## Ni2 Sn1 Zr2 [Cmmm], -0.75% biaxial strain in the (010) plane
HSE06 results
cell volume per atom: 17.2 A^3/atom
lab value: unstrained Ni2 Sn1 Zr2 (P4/mbm): volume = 17.05 Å³/atom (diffraction)

## GaN [R3m], +0.8% biaxial strain in the (0001) plane
PET-MAD-S 1.6 (machine-learned potential) results
cell volume per atom: 11.5 A^3/atom
lab value: unstrained GaN (P63mc): volume = 11.52 Å³/atom (diffraction)

## Ga2 La1 Sc1 [P4/mmm], +1% uniaxial strain along [001]
optB88-vdW results
cell volume per atom: 22.8 A^3/atom

## Al2 Br6 Pb1 [R3]
PET-OMat-S+D3(BJ) (machine-learned potential) results
cell volume per atom: 33.3 A^3/atom

## Ca4 Ga6 O13 [I-43m]
r2SCAN results
cell volume per atom: 15.8 A^3/atom

## Ag6 Cu1 In4 Ni1 [Cm]
LDA results
cell volume per atom: 16.8 A^3/atom

## LiZrRhGe [F-43m]
revPBE0 results
cell volume per atom: 15.1 A^3/atom

## O3 Sc1 Y1 [R3c]
PET-OMAD-S (machine-learned potential) results
cell volume per atom: 12.6 A^3/atom